Simulation summary

- monoclinic NiCu₃ in C2/m, no. 12: DFT (PBEsol) density of states within about 0.2 eV of the Fermi energy 0.513 states/eV per atom
- orthorhombic AlSb (aluminum antimonide) in Pmmn, no. 59, +1.6% equibiaxial strain in (100), other strain components zero: DFT (r2SCAN) (remark: doubtful) density of states within about 0.2 eV of the Fermi energy 0.529 states/eV per atom, mean Fermi velocity ⟨v_F⟩ 7.174 10⁵ m/s, E_strained − E_unstrained 5.312 meV atom⁻¹, ⟨σ_∥⟩ (tension positive) 2.217 GPa
- IrIn in Pm-3m, +2% biaxial strain in the (001) plane: AM05 density of states within about 0.2 eV of the Fermi energy 0.553 states/eV per atom, mean Fermi velocity ⟨v_F⟩ 3.661 10⁵ m/s, E_strained − E_unstrained -0.652 meV atom⁻¹, ⟨σ_∥⟩ (tension positive) 1.622 GPa
- rhombohedral MgFeO₂ in R3̄m, no. 166, uniaxially strained by +2% along [11̄00]: DFT (PBE) density of states within about 0.2 eV of the Fermi energy 0.451 states/eV per atom, mean Fermi velocity ⟨v_F⟩ 1.961 10⁵ m/s, spin polarization near E_F -100 %, largest local magnetic moment (spin contribution) 3.499 μ_B, E_strained − E_unstrained 2.372 meV atom⁻¹, uniaxial stress (tension positive) 4.139 GPa
- orthorhombic TiPtAl₂ in Pmn2₁, no. 31: DFT (PBE) density of states within about 0.2 eV of the Fermi energy 0.670 states/eV per atom
- Cd4ZnO5 in R-3m: PW91 (remark: doubtful) density of states within about 0.2 eV of the Fermi energy 0.025 states/eV per atom
- orthorhombic VWN₂ in Pmm2, no. 25, uniaxially strained by -0.8% along [001]: PBE+rVV10L density of states within about 0.2 eV of the Fermi energy 0.477 states/eV per atom, mean Fermi velocity ⟨v_F⟩ 3.896 10⁵ m/s, E_strained − E_unstrained 1.129 meV atom⁻¹, uniaxial stress (tension positive) -4.749 GPa
- orthorhombic NbMo in Imma, no. 74: DFT (r2SCAN) density of states within about 0.2 eV of the Fermi energy 0.589 states/eV per atom, mean Fermi velocity ⟨v_F⟩ 6.871 10⁵ m/s
- hcp rhodium metal in P6₃/mmc, no. 194: DFT (PBEsol) density of states within about 0.2 eV of the Fermi energy 1.595 states/eV per atom
- hexagonal Ti₃Co₃GeSi₂ in P6̄, no. 174, uniaxially strained by -1.2% along [11̄00]: DFT (LDA) density of states within about 0.2 eV of the Fermi energy 0.731 states/eV per atom, E_strained − E_unstrained 1.376 meV atom⁻¹, uniaxial stress (tension positive) -3.140 GPa
- tetragonal Th₃Ge₂ in P4/mbm, no. 127, -2.25% equibiaxial strain in (001), other strain components zero: DFT (r2SCAN) density of states within about 0.2 eV of the Fermi energy 0.796 states/eV per atom, E_strained − E_unstrained 17.54 meV atom⁻¹, ⟨σ_∥⟩ (tension positive) -5.013 GPa
- rhombohedral NiPSe₃ (nickel phosphorus triselenide) in R3̄, no. 148: rev-vdW-DF2 (remark: not the ground state) density of states within about 0.2 eV of the Fermi energy 0.718 states/eV per atom, spin polarization near E_F 5.05 %, largest local magnetic moment (spin contribution) 0.467 μ_B
- TaN in P-62m, -1.5% biaxial strain in the (0001) plane: AM05 density of states within about 0.2 eV of the Fermi energy 0.094 states/eV per atom, E_strained − E_unstrained 11.28 meV atom⁻¹, ⟨σ_∥⟩ (tension positive) -11.11 GPa
- rhombohedral TiAl₄ in R3̄m, no. 166: LAK density of states within about 0.2 eV of the Fermi energy 0.474 states/eV per atom
- Sr2CoTeO6 in I4/m: DFT (PBEsol) density of states within about 0.2 eV of the Fermi energy 0.587 states/eV per atom, spin polarization near E_F -99.82 %, largest local magnetic moment (spin contribution) 2.504 μ_B [experiment: Sr2CoTeO6 (P21/c): ordered moment 2.25 μB (for Co, 4 K, neutron powder diffraction)]
- cubic YTiO₃ in Pm3̄m, no. 221: DFT (PBE) density of states within about 0.2 eV of the Fermi energy 0.394 states/eV per atom, energy per atom referenced to the R3̄c structure 188.8 meV atom⁻¹